First-principles data

When 4H-zinc sulfide [P6_3mc] is calculated with DFT-PBEsol, the volume is 19.2 Å^3/atom. Measurements on ZnS (P63mc) find a volume of 19.81 Å³/atom (4-layer polytype, diffraction). When neutral antisite indium on the gallium sublattice in InGaSSe [P-3m1] (32-atom cell) is calculated with PBE0@PBE, the calculated widest gap in the density of states around E_F is 2.085 eV and the calculated energy gap between occupied and unoccupied states is 2.085 eV. We ran DFT-PBE on a neutral vacant molybdenum site in Ti2Mo2CN [I-4m2] (30-atom cell) and found that its average outward relaxation of the first-neighbor shell around the defect is 0.004 angstrom and its maximum atomic displacement in the host lattice is 0.091 angstrom. When Eu2Cl3F [Pn-3m] is calculated with DFT-PBEsol, the ΔH_f is -2.65 eV atom⁻¹. We ran PBE+SOC on L12 HfIr3 and found that its calculated bandgap energy is 0.00 eV. We ran MACE-MPA-0 (machine-learned potential) on Cd5S3Se2 [R-3m] and found that its ΔH_f is -0.49 eV atom⁻¹. We ran DFT-PBE on the (100) surface of AuCuBi [P4/nmm] (4.2 Å film) and found that its mean density of states in a window of roughly ±0.2 eV centred on E_F is 0.540 states/eV per atom. We ran PW91 on Mg3As2 (magnesium arsenide) [Pn-3m] and found that its direction-averaged hole mass m_h (harmonic mean) is 0.504 m₀. We ran r2SCAN+rVV10 on HfTeS2 [P2_1/m] and found that its mean density of states in a window of roughly ±0.2 eV centred on E_F is 0.037 states/eV per atom. When a neutral vacant mercury site in HgZnS2 (mercury zinc sulfide) [P3m1] (36-atom cell) is calculated with DFT (r2SCAN), the average outward relaxation of the first-neighbor shell around the defect is -0.232 angstrom and the maximum atomic displacement in the host lattice is 0.296 angstrom. We ran r2SCAN+D3(BJ)-ATM on Bi substituting for Ge (site 1 of 5) in Ge5SiN8 [Pm] (1 in 10) (remark: doubtful) and found that its calculated widest gap in the density of states around E_F is 0.950 eV. When WMo2S3Se3 [Cm] is calculated with HSE06@PBE, the calculated min. direct gap is 1.974 eV. We ran DFT-PBE on a tin dopant on an arsenic site (site 4 of 4) in InAl3As4 (indium aluminum arsenide) [R3m] (25% Sn) and found that its cell parameter a is 4.107 angstrom, its c lattice constant is 42.94 angstrom, its average nearest-neighbor distance at the 4-coordinate dopant site is 2.803 angstrom and its change in average atomic volume is 4.725 %. We ran PET-OMAD-S (machine-learned potential) on Zr2GaSb (zirconium gallium antimonide) [Amm2] (remark: without LO-TO splitting) and found that its highest optical phonon frequency at Γ is 223 cm⁻¹. When Hf3Ge2 (hafnium germanide) [P4/mbm] is calculated with DFT-PBEsol, the volume is 18.4 Å^3/atom. When a sheet of InS (indium monosulfide) [P-6m2] (3 layers) is calculated with DFT (LDA), the calculated bandgap energy is 0.98 eV. In the lab, bulk InS (β, orthorhombic, Pnnm) shows a band gap of 2.07 eV (indirect).